Calculated properties

1. tetragonal TiNbC2 (P4/mmm, No. 123): r2SCAN meta-GGA volume per atom 10.7 A^3/atom
2. hexagonal Li3As (P63/mmc, No. 194): RPBE volume per atom 17.0 A^3/atom; vs experimental value: volume 16.27 Å³/atom (diffraction)
3. Mg2TiSnO6 (R3): DFT (PBEsol) volume per atom 10.8 A^3/atom
4. alpha-Ca, at 6 GPa: r2SCAN+D3(BJ) volume per atom 33.7 A^3/atom; vs experimental value: Ca (Fm-3m) at ambient pressure: volume 43.63 Å³/atom (299 K, diffraction)
5. rock-salt CdTe (Fm-3m): DFT (PBE) volume per atom 28.6 A^3/atom; vs experimental value: CdTe (F-43m): volume 34.01 Å³/atom (diffraction)
6. delta-TiCu: DFT (PBEsol) volume per atom 13.6 A^3/atom; vs experimental value: volume 14.08 Å³/atom (diffraction)
7. hexagonal YTe (P-6m2, No. 187): DFT (PBEsol) volume per atom 28.3 A^3/atom; vs experimental value: YTe (Fm-3m): volume 28.57 Å³/atom (diffraction)
8. tetragonal YLuP2O8 (I-4m2, No. 119): PET-OMAD-S (machine-learned potential) volume per atom 11.8 A^3/atom
9. rock-salt InTe, ε_biax = -1% in the (111) plane: vdW-DF-C09 volume per atom 29.8 A^3/atom; vs experimental value: unstrained InTe (Fm-3m): volume 29.22 Å³/atom (diffraction)
10. SrAlSi (P-6m2): r2SCAN meta-GGA volume per atom 24.9 A^3/atom
11. smithsonite (ZnCO3) (R-3c, No. 167), at 5 GPa: DFT (PBE) volume per atom 9.4 A^3/atom; vs experimental value: ZnCO3 (R-3c) at ambient pressure: volume 9.39 Å³/atom (diffraction)
12. cubic K3Bi (Fm-3m, No. 225): r2SCAN meta-GGA volume per atom 39.9 A^3/atom; vs experimental value: K3Bi (P63/mmc): volume 45.17 Å³/atom (diffraction)
13. orthorhombic FeSe2: PET-OMat-S+D3(BJ) (machine-learned potential) volume per atom 16.0 A^3/atom; vs experimental value: volume 16.58 Å³/atom (diffraction)
14. rock-salt ScP: PET-OMat-S (machine-learned potential) volume per atom 18.8 A^3/atom; vs experimental value: volume 18.74 Å³/atom (diffraction)
15. rock-salt BaSe (Fm-3m, No. 225), ε_biax = -1% in the (001) plane: DFT (PBEsol) volume per atom 34.7 A^3/atom; vs experimental value: unstrained BaSe (Fm-3m): volume 35.94 Å³/atom (diffraction)
16. zinc-blende HfC (F-43m): PET-MAD-S 1.6+D3(BJ) (machine-learned potential) volume per atom 15.7 A^3/atom
17. tetragonal BaMgS2 (P4/mmm, No. 123): PET-OMAD-S (machine-learned potential) volume per atom 26.2 A^3/atom
18. trigonal ordered Mg0.5Hg0.5Se (P3m1, No. 156): PET-OMat-S (machine-learned potential) volume per atom 28.8 A^3/atom
19. Cd2STe (P-4m2), -0.75% biaxial strain in the (001) plane: PBE+D3(BJ) volume per atom 29.5 A^3/atom
20. beta-Sn, at 3 GPa: DFT-LDA volume per atom 25.4 A^3/atom; vs experimental value: Sn (I41/amd) at ambient pressure: volume 27.06 Å³/atom (298 K, diffraction)
21. cubic NiCu2In (F-43m, No. 216): DFT (PBE) volume per atom 13.9 A^3/atom
22. SnSi3O8 (Immm): PET-OMAD-S (machine-learned potential) volume per atom 8.9 A^3/atom
23. rock-salt MgS (Fm-3m): PBE+D3(BJ) volume per atom 17.6 A^3/atom; vs experimental value: volume 17.61 Å³/atom (diffraction)
24. trigonal ordered AlP0.5As0.5 (P3m1, No. 156), ε_biax = -1.2% in the (11-20) plane: GFN1-xTB (tight binding) volume per atom 21.1 A^3/atom
25. GaAs: DFT-LDA volume per atom 22.2 A^3/atom; vs experimental value: volume 22.59 Å³/atom (diffraction)
26. Ba2SrAl3Ge3H3 (R3): DFT (PBE) volume per atom 21.1 A^3/atom
27. niccolite (NiAs), at 8 GPa: DFT-LDA volume per atom 13.0 A^3/atom; vs experimental value: NiAs (P63/mmc) at ambient pressure: volume 14.07 Å³/atom (diffraction)
28. RbLaS2 (R-3m): DFT-LDA volume per atom 28.7 A^3/atom; vs experimental value: volume 30.54 Å³/atom (293 K, diffraction)
29. cubic ordered Cd0.25Hg0.75S (P-43m, No. 215): Stillinger-Weber (force field) volume per atom 25.1 A^3/atom
30. ZnTe, at 4.5 GPa: PET-OMAD-S (machine-learned potential) volume per atom 25.9 A^3/atom; vs experimental value: ZnTe (F-43m) at ambient pressure: volume 28.22 Å³/atom (diffraction)
31. tetragonal ordered Sc0.5In0.5N (P-4m2, No. 115), ε_biax = -0.5% in the (001) plane: rSCAN volume per atom 15.0 A^3/atom
32. RhCuAl2 (P4/mmm): DFT-LDA volume per atom 12.7 A^3/atom